The (010) surface of Cd3SeTe2 (Imm2) (6.7 Å film) was studied in LDA, where its ionisation energy equals 5.59 eV.

Within PBE, the (110) surface of anatase HfO2 (I41/amd) (7.1 Å film) is found to have an ionisation energy of 5.93 eV.

The (010) surface of SiO2 (Cc, no. 9) (film thickness 4.4 Å) was studied in PBE0@PBE, where its ionisation energy equals 10.04 eV. Measurements on SiO2 (amorphous) find an ionisation energy of 9.4 eV.

An ultrathin sheet of W2MoS6 (Cm, no. 8) (thickness of 2 layers) was studied in HSE06@PBE (remark: doubtful), where its ionisation energy equals 5.53 eV.

The (010) surface of In2GaAlAs4 (Cm, no. 8) (film thickness 8.3 Å) was studied in HSE06@PBE, where its ionisation energy equals 5.39 eV.

The (11-20) surface of Ge3SSeTe (P3m1, no. 156) (film thickness 5.9 Å) was studied in PBE0@PBE, where its ionisation energy equals 5.31 eV.

An ultrathin sheet of GeBi2Te4 (R-3m, no. 166) (thickness of 2 layers) was studied in LDA, where its ionisation energy equals 5.11 eV.

Within PBEsol, the (100) surface of AlB2N3 (I-4m2, no. 119) (film thickness 5.4 Å) is found to have an ionisation energy of 5.63 eV.

Within WC, the (100) surface of tetragonal InTe (I4/mcm) (12.9 Å film) is found to have an ionisation energy of 4.98 eV.

The (110) surface of rock salt CaTe (Fm-3m, no. 225) (film thickness 20.0 Å) was studied in LDA, where its ionisation energy equals 4.21 eV.

A sheet of 3R-MoS2 (R3m) (2 layers) was studied in r2SCAN (remark: doubtful), where its ionisation energy equals 5.51 eV. As measured, MoS2 (2H monolayer, P63/mmc) has an ionisation energy of 6.02 eV (monolayer, UPS).

The (100) surface of SrZrO3 (Pnma, no. 62) (film thickness 8.7 Å) was studied in HSE06@PBE, where its ionisation energy equals 7.02 eV.